Curie-Weiss temperature: theory against experiment

### Ba3Cu2O4Cl2 (Pmma)
| source | value | notes |
|---|---|---|
| lab | 21 K | single crystal, same for all three axes within error, magnetic susceptibility |
| r²SCAN+U | 63 K | calculated |

### βII-Li2FeSiO4
| source | value | notes |
|---|---|---|
| lab | -93.5 K | Pmn21 |
| r²SCAN+U | -18 K | calculated |

### defect pyrochlore RbFe2F6
| source | value | notes |
|---|---|---|
| lab | -272 K | from the magnetic susceptibility, on a powder |
| r²SCAN+U | -188 K | calculated |

### Y2Ir2O7 (Fd-3m)
| source | value | notes |
|---|---|---|
| lab | -386 K | pyrochlore, polycrystal, modified Curie-Weiss fit |
| r²SCAN | 222 K | calculated |